| Crystal | Symmetry | observed | Theory | Hole effective mass (harmonic mean over directions) [m₀] | G<sub>VRH</sub> [GPa] | Hill Young's modulus E<sub>H</sub> [GPa] | C<sub>11</sub> [GPa] | C<sub>12</sub> [GPa] |
|---|---|---|---|---|---|---|---|---|
| tetragonal gallium nitride | P4<sub>2</sub>/mnm, no. 136 | GaN (P63mc): shear modulus 123 GPa (isotropic average of measured elastic constants), Young's modulus 290 GPa; GaN (phase not stated): hole mass 0.6 m_e (4 K) | DFT (r2SCAN) | 0.880 | 88.81 | 229.7 | 257.9 | 143.4 |